{"formula": "Ba5In2O2", "sg": "#38", "case": "no spin", "xc": "r2SCAN+rVV10", "mean atomic volume [Å³/atom]": 32.5}
{"formula": "BiSc4Te3", "sg": "#139", "xc": "DFT-r2SCAN", "mean atomic volume [Å³/atom]": 25.9}
{"formula": "BaMg2O3", "sg": "#71", "xc": "DFT-r2SCAN", "mean atomic volume [Å³/atom]": 13.2}
{"formula": "NaPt3Ga2", "sg": "P6/mmm", "xc": "DFT-r2SCAN", "mean atomic volume [Å³/atom]": 17.6}
{"formula": "Ag2HgGeTeSe3", "sg": "#8", "xc": "r2SCAN+rVV10", "mean atomic volume [Å³/atom]": 27.2}
{"formula": "ThHg3", "sg": "#194", "xc": "DFT-r2SCAN", "mean atomic volume [Å³/atom]": 24.9, "measured": "volume = 23.94 Å³/atom (diffraction)"}
{"formula": "BeP2 (beryllium diphosphide)", "sg": "#15", "xc": "r2SCAN+rVV10", "mean atomic volume [Å³/atom]": 15.7}
{"formula": "CaAg2Te2", "sg": "Pnma", "xc": "r2SCAN+rVV10", "mean atomic volume [Å³/atom]": 27.0}
{"formula": "Ag2CdGeTeSe3", "sg": "#1", "xc": "r2SCAN+rVV10", "mean atomic volume [Å³/atom]": 27.0}
{"formula": "Sr15NiCo8Nb8O48", "sg": "#1", "xc": "r2SCAN+U", "mean atomic volume [Å³/atom]": 12.4}
{"formula": "Mn31InN32", "sg": "I4/mmm", "xc": "DFT-r2SCAN", "mean atomic volume [Å³/atom]": 9.3}
{"formula": "Sr2Sc2O5", "sg": "#64", "xc": "DFT-HSE06", "mean atomic volume [Å³/atom]": 12.7}
{"formula": "La4Ga6O15", "sg": "#46", "xc": "DFT-r2SCAN", "mean atomic volume [Å³/atom]": 13.6, "measured": "volume = 13.54 Å³/atom (293 K, diffraction)"}
{"formula": "YPt2Si2", "sg": "#129", "xc": "DFT-r2SCAN", "mean atomic volume [Å³/atom]": 17.1}
{"formula": "Sc4SiS2", "sg": "Cmcm", "xc": "r2SCAN+rVV10", "mean atomic volume [Å³/atom]": 19.1}
{"formula": "ZnSO4 (zinc sulfate)", "sg": "#82", "xc": "DFT-HSE06", "mean atomic volume [Å³/atom]": 15.9, "measured": "ZnSO4 (Pnma): volume = 11.55 Å³/atom (diffraction)"}